Q: What does DFT-PBEsol give for hexagonal NbW₂C₃ in No. 194?
A: The volume per atom is 12.2 Å^3/atom.

Q: What does DFT-PBEsol give for monoclinic Hf₅ZrN₆ in No. 10 (biaxial ε_∥ = +1%, (001) plane)?
A: The density of states within about 0.4 eV of the Fermi energy is 0.285 states/eV per atom, the E(ε) − E(0) is 3.424 meV atom⁻¹ and the average of the two in-plane principal stresses (tension taken as positive) is 4.888 GPa.

Task: estimate the GFN1-xTB (tight binding) result for zinc-blende GaN in F-43m (-1.2% biaxial strain in the (110) plane).
Answer: volume per atom 12.7 Å^3/atom
In experiments on unstrained GaN (P63mc), the volume is 11.52 Å³/atom (diffraction).

Q: What does optB88-vdW give for rock-salt ZrN in Fm-3m (-2.4% uniaxial strain along [110])?
A: The minimum optical phonon frequency ω_min at the Γ point (imaginary modes negative) is 474.9 cm-1.

Q: What does DFT-r2SCAN give for monoclinic Ti₂AlN₃ in No. 12?
A: The theoretical energy band gap is 0.00 eV.

Task: estimate the DFT-r2SCAN result for orthorhombic Ba₂SrTi₃O₉ in No. 25 (uniaxial strain ∥ [100]: -0.5%).
Answer: longest Ba bond length in the first coordination shell 2.907 Å and mean transverse strain ε_trans 0.175 %

Task: estimate the DFT-r2SCAN result for orthorhombic CsKPdBr₄ in No. 47.
Answer: theoretical E_g^dir 1.489 eV

Q: What does DFT-PBE give for rhombohedral LaYSc₂O₆ in No. 155 (remark: doubtful: it includes the strain energy of another functional's geometry)?
A: The ΔH_f is -3.46 eV/atom.